Within r2SCAN, Al2Ga2PSb3 (Pm) (+2.25% biaxial strain in the (001) plane) (remark: doubtful: the gap is so narrow that the bands may be crossed or inverted) is found to have a computed Eg^dir of 0.125 eV.
Si3N4 (Fd-3m) (on the lattice of Ge3N4) was studied in HSE06@PBE, where its computed Eg^dir equals 4.088 eV. As measured, unstrained Si3N4 (cubic spinel, Fd-3m) has a band gap of 4.8 eV (powder, soft X-ray absorption and emission spectroscopy).
lithium bismuth tungsten oxide (LiBiWO6) (Imma) was studied in HSE06@PBE, where its computed Eg^dir equals 2.907 eV.
Within HSE06@PBE, Ba3SrZr2O8 (Amm2) (-1.5% uniaxial strain along [001]) is found to have a computed Eg^dir of 5.023 eV.
ordered Na1.5Li1.5As (P3m1) was studied in GW (G0W0@PBEsol), where its computed Eg^dir equals 1.223 eV.
magnesium iodide (MgI2) (R-3m) was studied in GW (G0W0@PBE), where its computed Eg^dir equals 5.320 eV.
ScInN2 (P4/mmm) (-1% uniaxial strain along [100]) was studied in GW (G0W0@PBEsol), where its computed Eg^dir equals 1.423 eV.
A 2D sheet of zinc tungsten oxide (ZnWO4) (-1% biaxial strain in its plane) was studied in HSE06, where its computed Eg^dir equals 5.329 eV.
Within HSE06@PBE, MgCd2SeTe2 (Cm) (+1.5% uniaxial strain along [010]) is found to have a computed Eg^dir of 1.858 eV.
Within GW (G0W0@PBEsol), ordered Mg0.5Zn0.5O (P3m1) (+3% uniaxial strain along [11-20]) is found to have a computed Eg^dir of 3.434 eV. As measured, Mg0.5Zn0.5O (alloy, P63mc) has a band gap of 4.5 eV (film).
Within PBE, Ga2SiO5 (Pnnm) (+1% biaxial strain in the (010) plane, other dimensions held) is found to have a computed Eg^dir of 3.031 eV.
Within PBE, TiSi2O6 (C2) (+1.5% biaxial strain in the (001) plane, other dimensions held) is found to have a computed Eg^dir of 4.174 eV.